Formula  Space group  Case  Functional  Remark  Result  experimental value
2H-WSe2  -  P = 4 GPa  GFN1-xTB (tight binding)  without LO-TO splitting  highest Γ-point phonon frequency 321 cm^-1  WSe2 (P63/mmc) at ambient pressure: highest zone-centre phonon = 310 cm⁻¹ (resonant Raman scattering)
TaRuCoAl  P4mm  at 6 GPa  PBEsol  -  average volume per atom 13 A^3/atom  -